Calculated properties

| crystal | space group | system | functional | remark | result | observed |
|---|---|---|---|---|---|---|
| CoPdSi(100) surface | P4/nmm, no. 129 | 3.5 Å thick | hybrid DFT (HSE06) | - | magnetic moment per atom 0.6 μ_B/atom | - |
| HfCu₄Zn₄ | I4/mmm, no. 139 | - | r²SCAN+rVV10+SOC | - | density of states N(E) averaged over approximately EF ± 0.2 eV 0.288 states/eV per atom | - |
| BaZn₂Al₅(100) surface | Immm, no. 71 | 6.3 Å thick | hybrid DFT (HSE06) | doubtful: it includes the strain energy of another functional's geometry | E_surf 0.7 J m⁻² | - |
| Cu2CdSiS2Te2 | Fmm2 | (110) surface, 5.8 Å film | DFT (r2SCAN) | - | ionization energy 5.8 eV | - |
| 3C-silicon carbide | - | Li replacing Si, substitution level 1/27 | HSE12s | - | theoretical widest gap in the density of states around EF 0.234 eV; theoretical HOMO-LUMO gap 0.069 eV; net spin magnetization integrated over the cell 3 μB; maximum site-projected spin moment 0.380 μB | undoped SiC (3C, F-43m): band gap = 2.2 eV (298 K) |
| Mo₂STe₂Se | Pm, no. 6 | - | rev-vdW-DF2 | - | volume per atom 23 Å³/atom | - |
| Ag4Cu | R-3m | - | DFT (PBEsol) | - | volume per atom 16 Å³/atom | - |
| CdSnZn₂Te₄(100) surface | I-4, no. 82 | 9.8 Å thick | DFT (PBEsol) | - | E_surf 0.3 J m⁻² | - |
| Ag₂CdSiSeTe₃ | Cm, no. 8 | - | HISS+SOC | - | theoretical direct gap Eg,dir 1.266 eV; direction-averaged hole mass mh (harmonic mean) 0.248 mₑ | - |
| Sr₂MgGa₃Sn₄ | C222, no. 21 | neutral vacant Sn site (site 2 of 3), supercell size: 30 atoms | DFT (r2SCAN) | - | density of states N(E) averaged over approximately EF ± 0.4 eV 0.339 states/eV per atom | - |
| InGa₅As₃Sb₃ | Pmm2, no. 25 | neutral antisite As on the Sb sublattice (site 1 of 3), 24-atom cell, chemical potentials of the pure elements | hybrid DFT (HSE06) | doubtful: it includes the strain energy of another functional's geometry | energy of formation -0.5 eV | - |
| YCuP | I41md | (110) surface, 6.9 Å film | hybrid DFT (HSE06) | - | density of states N(E) averaged over approximately EF ± 0.2 eV 0.333 states/eV per atom | - |
| Ag₂Au₆Sn | Imm2, no. 44 | - | hybrid DFT (HSE06) | - | theoretical bandgap energy 0.0 eV | - |
| Li₂TeS₃(001) surface | P2₁/c, no. 14 | 7.7 Å thick | hybrid DFT (HSE06) | - | theoretical direct gap Eg,dir 2.039 eV | bulk Li2TeS3 (P21/c): band gap = 1.95 eV (powder, diffuse reflectance) |
| TiPt4Se10 | P-3m1 | Ga substituting for Pt (site 1 of 2), 1 in 12 | rVV10 | - | density of states N(E) averaged over approximately EF ± 0.4 eV 0.319 states/eV per atom | - |
| Ru₆Al₅P | Immm, no. 71 | neutral antisite Al on the Ru sublattice (next to 6 Al, 2 P and 6 Ru), supercell size: 24 atoms | DFT (r2SCAN) | - | average nearest-neighbor outward relaxation at the defect site 0.032 Å; maximum host-atom displacement Δr_max 0.259 Å | - |